{"compound": "tetragonal indium lithium selenide (InLiSe)", "space_group": "P4/mmm, #123", "method": "MACE-MPA-0 (machine-learned potential)", "shear modulus (Hill average) [GPa]": 7.08, "Young's modulus (Hill average) [GPa]": 19.26, "elastic constant C11 [GPa]": 36.45, "elastic constant C12 [GPa]": 19.82, "elastic constant C13 [GPa]": 1.52, "elastic constant C33 [GPa]": 95.68}
{"compound": "SnTe", "space_group": "Fm-3m", "system": "on the lattice of GeTe", "method": "GGA-PBEsol", "shear modulus (Hill average) [GPa]": 27.68, "Young's modulus (Hill average) [GPa]": 76.07, "elastic constant C11 [GPa]": 268.5, "elastic constant C12 [GPa]": 16.85, "elastic constant C44 [GPa]": 2.24, "Poisson's ratio (Hill average)": 0.374}
{"compound": "trigonal lead tin selenide (Pb2SnSe3)", "space_group": "P-3m1, #164", "system": "lattice fixed to that of Pb2SnS3", "method": "SevenNet-0 (machine-learned potential)", "shear modulus (Hill average) [GPa]": 21.20, "Young's modulus (Hill average) [GPa]": 57.85, "elastic constant C11 [GPa]": 100.2, "elastic constant C12 [GPa]": 46.17, "elastic constant C13 [GPa]": 66.18, "elastic constant C33 [GPa]": 82.13}
{"compound": "trigonal C6Si5Ta", "space_group": "P3m1, #156", "method": "GFN1-xTB (tight binding)", "remark": "doubtful: the cell is unstable against strain in DFT", "shear modulus (Hill average) [GPa]": 102.0, "Young's modulus (Hill average) [GPa]": 259.1, "elastic constant C11 [GPa]": 350.5, "elastic constant C12 [GPa]": 124.0, "elastic constant C13 [GPa]": 87.79, "elastic constant C33 [GPa]": 392.4}
{"compound": "trigonal ordered SnBr0.5I1.5", "space_group": "P3m1, #156", "method": "SevenNet-l3i5+D3(BJ) (machine-learned potential)", "shear modulus (Hill average) [GPa]": 4.91, "Young's modulus (Hill average) [GPa]": 13.12, "elastic constant C11 [GPa]": 25.16, "elastic constant C12 [GPa]": 12.99, "elastic constant C13 [GPa]": 8.46, "elastic constant C33 [GPa]": 15.49}
{"compound": "CdBeSSe", "space_group": "P3m1", "method": "MACE-MPA-0 (machine-learned potential)", "shear modulus (Hill average) [GPa]": 22.85, "Young's modulus (Hill average) [GPa]": 60.58, "elastic constant C11 [GPa]": 72.29, "elastic constant C12 [GPa]": 38.64, "elastic constant C13 [GPa]": 45.18, "elastic constant C33 [GPa]": 147.2}
{"compound": "Mn5Fe5B4Si2", "space_group": "Cm", "method": "PET-OMat-S (machine-learned potential)", "shear modulus (Hill average) [GPa]": 123.0, "Young's modulus (Hill average) [GPa]": 305.3}
{"compound": "MgPtZn", "space_group": "Imma", "method": "SevenNet-l3i5 (machine-learned potential)", "shear modulus (Hill average) [GPa]": 35.82, "Young's modulus (Hill average) [GPa]": 97.79}
{"compound": "anatase TiO2", "space_group": "I41/amd", "method": "GGA-PBEsol", "shear modulus (Hill average) [GPa]": 57.89, "Young's modulus (Hill average) [GPa]": 157.8, "energy relative to the C2/c structure [meV/atom]": -124.2, "Poisson's ratio (Hill average)": 0.363, "longitudinal speed of sound in a polycrystal [km/s]": 8.293, "expt.": "TiO2 (phase not stated): shear modulus 113 GPa (polycrystal, 298 K), Poisson's ratio 0.28 (polycrystal, 298 K); TiO2 (rutile, P42/mnm): longitudinal speed of sound 9.26 km/s (polycrystal, Hill average from single-crystal data); TiO2 (tetragonal): Young's modulus 283 GPa"}
{"compound": "LuScTe2", "space_group": "R-3m", "method": "SevenNet-0 (machine-learned potential)", "shear modulus (Hill average) [GPa]": 19.09, "Young's modulus (Hill average) [GPa]": 51.50, "elastic constant C11 [GPa]": 86.08, "elastic constant C12 [GPa]": 32.66, "elastic constant C13 [GPa]": 52.32, "elastic constant C33 [GPa]": 63.86}
{"compound": "trigonal CoFeNi intermetallic", "space_group": "P3m1, #156", "method": "EAM (force field)", "shear modulus (Hill average) [GPa]": 55.82, "Young's modulus (Hill average) [GPa]": 149.6, "elastic constant C11 [GPa]": 274.1, "elastic constant C12 [GPa]": 114.7, "elastic constant C13 [GPa]": 82.63, "elastic constant C33 [GPa]": 298.0, "expt.": "CoFeNi (alloy, Fm-3m): shear modulus 65 GPa (isotropic average from single-crystal sound velocities); CoFeNi (fcc, Fm-3m): Young's modulus 162.3 GPa (tensile test)"}
{"compound": "trigonal yttrium scandium nitride (YSc2N3)", "space_group": "P-3m1, #164", "method": "GGA-PBEsol", "remark": "doubtful", "shear modulus (Hill average) [GPa]": 147.1, "Young's modulus (Hill average) [GPa]": 352.7, "elastic constant C11 [GPa]": 387.1, "elastic constant C12 [GPa]": 99.94, "elastic constant C13 [GPa]": 95.90, "elastic constant C33 [GPa]": 401.7}
{"compound": "cubic Ba2AlTaO6 (barium aluminum tantalate)", "space_group": "Fm-3m, #225", "method": "SevenNet-l3i5 (machine-learned potential)", "shear modulus (Hill average) [GPa]": 89.89, "Young's modulus (Hill average) [GPa]": 227.9, "Poisson's ratio (Hill average)": 0.268, "longitudinal speed of sound in a polycrystal [km/s]": 6.211, "transverse speed of sound in a polycrystal [km/s]": 3.497, "elastic Debye temperature [K]": 491.7}
{"compound": "monoclinic Fe5CoNi4 intermetallic", "space_group": "C2/m, #12", "method": "PET-OMat-S (machine-learned potential)", "shear modulus (Hill average) [GPa]": 72.32, "Young's modulus (Hill average) [GPa]": 188.9, "Poisson's ratio (Hill average)": 0.306, "longitudinal speed of sound in a polycrystal [km/s]": 5.522, "transverse speed of sound in a polycrystal [km/s]": 2.920, "elastic Debye temperature [K]": 434.1}
{"compound": "hexagonal hafnium tin nitride (Hf3Sn3N8)", "space_group": "P-6, #174", "method": "PET-OMAD-S (machine-learned potential)", "shear modulus (Hill average) [GPa]": 14.20, "Young's modulus (Hill average) [GPa]": 40.96, "elastic constant C11 [GPa]": 125.4, "elastic constant C12 [GPa]": 117.3, "elastic constant C13 [GPa]": 86.80, "elastic constant C33 [GPa]": 239.7}
{"compound": "Ga4AlN5", "space_group": "R-3m", "method": "PET-MAD-S 1.6 (machine-learned potential)", "shear modulus (Hill average) [GPa]": 158.3, "Young's modulus (Hill average) [GPa]": 392.5, "elastic constant C11 [GPa]": 518.6, "elastic constant C12 [GPa]": 143.1, "elastic constant C13 [GPa]": 91.83, "elastic constant C33 [GPa]": 570.6}